## LaTaO4 (lanthanum tantalate) (Pbca, no. 61), biaxial ε_∥ = -1.2%, (001) plane
rev-vdW-DF2 results
calculated smallest direct gap: 2.690 eV

## ilmenite-type lithium niobate (R-3, no. 148)
GW (G0W0@HSE06) results
calculated smallest direct gap: 6.426 eV
measured: LiNbO3 (R3c): smallest direct gap 3.8 eV (single crystal, optical absorption)

## BaMgSeSO8 (R3, no. 146), pressurized to 5 GPa
mBJ results
calculated smallest direct gap: 6.996 eV

## In2Al4As3P3 (P3m1, no. 156)
hybrid DFT (HSE06) results
calculated smallest direct gap: 1.872 eV

## Ba2HgSe2F2 (P-4m2, no. 115)
GLLB-SC results
calculated smallest direct gap: 2.469 eV

## CdS (cadmium sulfide) (P63mc, no. 186), initial space group P63mc
GW (G0W0@PBE) results
calculated smallest direct gap: 1.907 eV
measured: CdS (zincblende, F-43m): band gap 2.4 eV (300 K, direct)

## X2-scandium oxyorthosilicate, biaxial ε_∥ = +1.5%, (001) plane
hybrid DFT (HSE06) results
calculated smallest direct gap: 6.264 eV

## GaIn3AlN5 (R3m)
hybrid DFT (HSE06) results
calculated smallest direct gap: 1.160 eV

## Ca3Sc2O6 (I4/mmm, no. 139), at the lattice parameters of Ca3Al2O6
DD-r²SCANH results
calculated smallest direct gap: 5.637 eV

## C7H8Se (P21)
DD-r²SCANH results
calculated smallest direct gap: 5.778 eV

## Mg2Cd5S5Se2 (R3m, no. 160)
BEEF-vdW results
calculated smallest direct gap: 0.551 eV

## CuAlSSe (I212121, no. 24), biaxially strained by +3% in the (010) plane, cell otherwise fixed
hybrid DFT (HSE06) results
calculated smallest direct gap: 2.446 eV

## AgSbSe (Pnma), +1.6% uniaxial strain along [001]
B3LYP results
remark: doubtful: the run may have ended in a false, metastable or unconverged electronic or spin state
calculated smallest direct gap: 0.259 eV

## LiNbOsSn (F-43m, no. 216)
hybrid DFT (HSE06) results
calculated smallest direct gap: 1.945 eV
hole mass (harmonic mean over directions): 0.449 m_e

## Si3Ge5 (R3m, no. 160), biaxial ε_∥ = +1.5%, (0001) plane
GW (G0W0@r²SCAN) results
calculated smallest direct gap: 0.949 eV

## orthorhombic magnesium silicon nitride (Pna21, no. 33), pressurized to 6 GPa
WC results
calculated smallest direct gap: 4.851 eV
measured: MgSiN2 (Pna21): smallest direct gap 6.35 eV (film, optical transmittance)

## B6P3AsSb2 (P3m1, no. 156)
GW (G0W0@HSE06) results
calculated smallest direct gap: 2.133 eV

## Mg2CdI6 (C2/m, no. 12), pressurized to 8 GPa
rev-vdW-DF2 results
calculated smallest direct gap: 2.051 eV

## C6H16O14 (P-1, no. 2), pressurized to 2 GPa
HLE16 results
calculated smallest direct gap: 6.671 eV

## zinc-blende CdSe (F-43m)
hybrid DFT (HSE06) results
calculated smallest direct gap: 1.492 eV
hole mass (harmonic mean over directions): 0.258 m_e
measured: band gap 1.7 eV (sphalerite, 300 K, direct); CdSe (P63mc): hole mass 0.6 m_e (density-of-states)

## NiSiS2Se (C2/m)
hybrid DFT (HSE06) results
calculated smallest direct gap: 2.813 eV

## C16H8N2 (P-1, no. 2)
HSE06+D3 results
calculated smallest direct gap: 2.258 eV
hole mass (harmonic mean over directions): 3.241 m_e

## ZnPtF6 (R-3, no. 148)
DFT-LDA results
calculated smallest direct gap: 2.073 eV

## SnSeO (P31), -0.5% biaxial strain in the (0001) plane
B1WC results
calculated smallest direct gap: 2.308 eV

## Rb2K2CdBi2 (R-3m, no. 166), biaxially strained by +2% in the (10-10) plane, cell otherwise fixed
DFT (PBEsol) results
calculated smallest direct gap: 0.386 eV

## Sr4Hf3O10 (I4/mmm, no. 139), pressurized to 5 GPa
hybrid DFT (HSE06) results
calculated smallest direct gap: 5.557 eV

## SnGeBi4Se8, isolated sheet, biaxially strained in plane by +1%
HSE06+D3(BJ) results
remark: doubtful: the run may have ended in a false, metastable or unconverged electronic or spin state
calculated smallest direct gap: 0.612 eV

## CdAl2O4 (Imma)
DFT (PBEsol) results
calculated smallest direct gap: 2.089 eV

## In3BP4 (Amm2)
HSEsol results
calculated smallest direct gap: 0.671 eV
hole mass (harmonic mean over directions): 0.175 m_e

## Hg3Bi2S2Cl8 (C2/m, no. 12), biaxial ε_∥ = -0.8%, (100) plane
r²SCAN+rVV10 results
calculated smallest direct gap: 3.468 eV
measured: unstrained Hg3Bi2S2Cl8 (C2/m): band gap 3.26 eV (optical measurement)

## Ge3SbO4F3 (R3)
DFT-LDA results
calculated smallest direct gap: 2.945 eV

## Cs2NaGaBr6 (Fm-3m, no. 225)
DD-RSH-CAM results
calculated smallest direct gap: 4.051 eV